Calculated properties

evGW0@r2SCAN gives Rb2AgRhH6 [P-3m1] a calculated smallest direct gap of 4.557 eV.
r²SCAN predicts that monoclinic ordered LaSn0.25Ge0.75 [Cm, no. 8] ((010) biaxial strain, ε_∥ = -3%, ε_⊥ = 0) has a density of states within about 0.2 eV of the Fermi level of 0.828 states/eV per atom, an energy relative to the unstrained cell of 28.59 meV/atom and a mean in-plane stress, positive in tension of -5.619 GPa.
GGA-PBEsol predicts that orthorhombic Hf3Ti3MoW2Cu3 [Imm2, no. 44] has an energy of formation of -0.03 eV/atom.
vdW-DF2 predicts that rhombohedral Ti2InC [R3m, no. 160] has an energy of formation of -0.58 eV/atom.
GGA-PBEsol predicts that trigonal K3H2F [P-3m1, no. 164] has a volume of 20.4 Å³/atom.
PET-OMAD-S (machine-learned potential) predicts that orthorhombic AuInS2 [Pmn2_1, no. 31] has a lowest optical phonon at the zone centre (negative if imaginary) of -43.08 cm⁻¹.
HSE predicts that B1 SrO ((001) in-plane biaxial strain of -1.6%) has a calculated smallest direct gap of 4.793 eV. In the lab, SrO (Fm-3m) shows a smallest direct gap of 5.79 eV (at X, at an unstated temperature, by optical measurements, on a single crystal).
r²SCAN predicts that 10H-ZnS [P63mc] (+1.5% biaxial strain in the (11-20) plane, other dimensions held) has a lowest optical phonon at the zone centre (negative if imaginary) of 27.81 cm⁻¹, a mean electronic relative permittivity of 5.424 and a long-wavelength refractive index (mean over directions) of 2.329. In the lab, unstrained ZnS (cubic, F-43m) shows an electronic permittivity of 5.1 (298 K). In the lab, unstrained ZnS (β, cubic, F-43m) shows a refractive index of 2.368 (single crystal, at 589 nm).
BEEF-vdW predicts that rhombohedral SrNiAuGa [R3m, no. 160] has a lowest optical phonon at the zone centre (negative if imaginary) of 78.73 cm⁻¹.
SCAN+rVV10 gives Br3F [Cmc21] (at 2 GPa) a volume of 23.9 Å³/atom.
GGA-PBEsol predicts that CaLaNiCu [Amm2] has a volume of 22.2 Å³/atom.
GGA-PBEsol predicts that ZnGa2Te4 [P-42m] has a volume of 29.5 Å³/atom.
EAM (force field) gives orthorhombic TiAu5 [Cmmm, no. 65] (at p = 15 GPa) a volume of 16.0 Å³/atom.
r2SCAN+D3(BJ)-ATM gives Nb2O5 [P21/m] an energy of formation of -2.83 eV/atom. Experiment gives Nb2O5 (phase not stated) a formation enthalpy of -1940 kJ/mol, or -2.87 eV/atom (298 K).
r²SCAN gives tetragonal VMoN [P4/nmm, no. 129] (lattice parameters set to NbMoN values) a density of states within about 0.2 eV of the Fermi level of 0.630 states/eV per atom.
PET-MAD-S 1.6 (machine-learned potential) gives rhombohedral SrLaNS [R3m, no. 160] a bulk modulus of 74 GPa.
GGA-PBEsol predicts that trigonal SrNiSO6 [P312, no. 149] has a mean electron mass of 2.70 m_e.
r²SCAN gives orthorhombic W3NbC4 [Cmm2, no. 35] an energy of formation of -0.23 eV/atom.
r²SCAN gives rhombohedral GaAl2B2N5 [R3m, no. 160] a hole mass (harmonic mean over directions) of 0.777 m_e.
GGA-PBEsol gives BaGeN2 [P4/nmm] a density of states within about 0.2 eV of the Fermi level of 0.283 states/eV per atom, a shear modulus (Hill average) of 32.31 GPa, a Young's modulus (Hill average) of 88.32 GPa, an elastic constant C11 of 158.4 GPa, an elastic constant C12 of 154.9 GPa and an elastic constant C13 of 51.80 GPa.
HSE06@PBE predicts that cubic K2S [Fm-3m, no. 225] (uniaxial [111] strain of +1%) has a calculated band gap of 3.34 eV.
GGA-PBEsol gives orthorhombic Ta3Mo5 [Amm2, no. 38] a lowest optical phonon at the zone centre (negative if imaginary) of 121.1 cm⁻¹, an electron-phonon coupling constant λ of 0.269 and an electrons' mean free path at 300 K of 15.53 nm.
PET-MAD-S 1.6 (machine-learned potential) gives LaScCuSi2 [I-4m2] (remark: without LO-TO splitting) a top optical phonon of 357 cm-1.
PET-MAD-S 1.6 (machine-learned potential) predicts that hexagonal Ba2Ag2AsSb [P-6m2, no. 187] has an elastic constant C44 of 28.04 GPa, a Poisson's ratio (Hill average) of 0.229, a longitudinal speed of sound in a polycrystal of 3.675 km/s, a transverse speed of sound in a polycrystal of 2.179 km/s and an elastic Debye temperature of 231.7 K.